First-principles data

When D022 NbGa₃ (uniaxial [001] strain of -0.8%) is calculated with DFT (PBEsol), the volume is 15.4 Å³ per atom. Experiment gives unstrained NbGa3 (I4/mmm) a volume of 15.65 Å³/atom (293 K, diffraction).
We ran hybrid DFT (HSE06) on Mo₂CuGa (Pmmm) and found that its volume is 14.3 Å³ per atom.
We ran optB88-vdW on Zn₂TiGeO₆ (R3) and found that its volume is 10.2 Å³ per atom.
When Sc3HfNb2P6 (C2/m) is calculated with DFT (r2SCAN), the volume is 17.6 Å³ per atom.
We ran DFT (r2SCAN) on Si4Ge3Sn (Pm) and found that its volume is 22.7 Å³ per atom.
We ran DFT (PBEsol) on ScGaAlN3 (I4mm) (-0.8% uniaxial strain along [001]) and found that its volume is 9.7 Å³ per atom.
When ordered Ga₀.₄Al₀.₆P (I4̄m2) is calculated with PET-OMat-S+D3(BJ) (machine-learned potential), the volume is 20.2 Å³ per atom.
We ran PET-MAD-S 1.6 (machine-learned potential) on ruthenium monosilicide (Cmcm) and found that its volume is 14.5 Å³ per atom.
When MgS (P63mc) (started as P63mc) is calculated with DFT (PBEsol), the volume is 22.5 Å³ per atom. Experimentally, MgS (Fm-3m) has a volume of 17.61 Å³/atom (diffraction).
When NaGaSiO₄ (I4̄) is calculated with DFT (PBEsol), the volume is 13.6 Å³ per atom.
We ran HSEsol on SrCaCd (P4/nmm) and found that its volume is 37.3 Å³ per atom.
We ran hybrid DFT (HSE06) on Sc₃Ga₄Si₂ (P6̄2m) and found that its volume is 17.4 Å³ per atom.
We ran DFT (PBEsol) on CuPt-ordered GaAs₀.₅Sb₀.₅ (R3m) (+1.5% (0001) biaxial strain) and found that its volume is 26.2 Å³ per atom.
We ran hybrid DFT (HSE06) on Ga2O3 (Pbcn) (+0.5% biaxial strain in the (010) plane) and found that its volume is 9.4 Å³ per atom. Measurements on unstrained Ga2O3 (C2/m) find a volume of 10.44 Å³/atom (273 K, diffraction).
We ran DFT (r2SCAN) on SrCd3C4N8 (R-3m) and found that its volume is 14.1 Å³ per atom.
When NaLaIn₂Cl₆ (R3) is calculated with vdW-DF-cx, the volume is 30.8 Å³ per atom.
When Zr₈Pt₂AgAu (I4/mmm) is calculated with MACE-MPA-0 (machine-learned potential), the volume is 20.4 Å³ per atom.
When Pt2SeS (Fmmm) is calculated with DFT (r2SCAN), the volume is 20.1 Å³ per atom.
When MgPb₃O₄ (P4̄3m) is calculated with AM05, the volume is 18.8 Å³ per atom.
When TiAu2Cd (Fm-3m) is calculated with DFT (r2SCAN), the volume is 17.7 Å³ per atom.
We ran rSCAN on RuAl2 (I4/mmm) and found that its volume is 13.7 Å³ per atom.
We ran BEEF-vdW on Ga₃BP₄ (R3m) (uniaxial [0001] strain of +1%) and found that its volume is 18.8 Å³ per atom.
We ran MACE-MPA-0 (machine-learned potential) on ordered Ti₀.₅Zr₁.₅Ga (Fmm2) and found that its volume is 19.5 Å³ per atom.
When SrAu₄P₂ (R3̄m) is calculated with MS0, the volume is 19.5 Å³ per atom.